Simulation summary

We ran HSE06 on Ni2AuAgPb4 [No. 10] (remark: doubtful) and found that its density of states within about 0.2 eV of the Fermi level is 0.402 states/eV per atom. We ran HSE06 on Sc2AgCu2 [No. 139] and found that its density of states within about 0.2 eV of the Fermi level is 0.376 states/eV per atom. We ran PBEsol on BiTeSe3 [P21/m] (at 0.5 GPa) and found that its volume is 29.8 Å³/atom. When CsNaInBi [R3m] is calculated with PBEsol, the hole mass (harmonic mean over directions) is 0.356 m_e. We ran PET-OMat-S (machine-learned potential) on Sc4Rh8Zn2CdGa [No. 139] and found that its volume is 15.6 Å³/atom. We ran r2SCAN on Cu2ZnGeTe4 [No. 82] (+0.5% uniaxial strain along [001]) and found that its volume is 27.2 Å³/atom. We ran r2SCAN on AgNiIn2 [No. 156] (at 16 GPa) and found that its change in volume is -13.89 %. When CsGa6 [No. 221] is calculated with vdW-DF2 (remark: without LO-TO splitting), the highest zone-center phonon is 278 cm-1. When GaAl3BAs5 [No. 160] is calculated with r²SCANh, the calculated band gap is 1.03 eV. When KHSeO3 [P-1] is calculated with LDA, the volume is 12.6 Å³/atom. When SnPb4Se5 [R-3m] is calculated with PET-MAD-S 1.6 (machine-learned potential), the formation energy is -0.63 eV/atom. We ran HSE06 on PtN2 [Pa-3] and found that its calculated band gap is 2.67 eV. When TiNi6Si [P4/mmm] is calculated with PBEsol, the elastic constant C33 is 319.4 GPa, the elastic constant C44 is 148.9 GPa, the Poisson's ratio (Hill average) is 0.292, the longitudinal speed of sound in a polycrystal is 6.748 km/s, the transverse speed of sound in a polycrystal is 3.656 km/s and the elastic Debye temperature is 549.3 K. We ran HSE06 on VCo [No. 221] (+3% uniaxial strain along [111]) and found that its density of states within about 0.2 eV of the Fermi level is 0.229 states/eV per atom, its spin polarisation near the Fermi level is 59.09 % and its largest spin moment on one atom is 1.814 μB. When TiSn2NbSe8 [P3m1] (-2% biaxial strain in the (0001) plane) is calculated with HSE06+D3(BJ), the density of states within about 0.4 eV of the Fermi level is 0.186 states/eV per atom, the energy relative to the unstrained cell is 9.414 meV/atom and the mean in-plane stress, positive in tension is -3.486 GPa. When In4BAs4Sb [No. 160] is calculated with r2SCAN, the volume is 26.9 Å³/atom. We ran PBEsol on Fe3Pt2Pd5 [P4/mmm] and found that its volume is 13.8 Å³/atom. We ran r²SCAN+D3(BJ)-ATM on C10H10F4N2Zn [No. 14] and found that its electron effective mass is 2.62 m_e. When ScGe2 [No. 63] is calculated with TM, the density of states within about 0.2 eV of the Fermi level is 0.392 states/eV per atom. We ran r2SCAN on NbPSe [No. 129] and found that its volume is 18.8 Å³/atom. Experimentally, NbPSe (Immm) has a volume of 17.15 Å³/atom (diffraction). When WFe2Ni [P4/mmm] is calculated with PBEsol, the volume is 11.4 Å³/atom. We ran SevenNet-l3i5 (machine-learned potential) on MgMn2Pt9 [No. 123] and found that its elastic constant C44 is 97.79 GPa, its Poisson's ratio (Hill average) is 0.337, its longitudinal speed of sound in a polycrystal is 4.276 km/s, its transverse speed of sound in a polycrystal is 2.119 km/s and its elastic Debye temperature is 284.9 K. When MgZr3C [No. 221] is calculated with MS1, the formation energy is -0.37 eV/atom. We ran HSE06 on Cr2Co3Ir3 [No. 69] (remark: doubtful: the cell isn't fully relaxed) and found that its calculated band gap is 0.00 eV.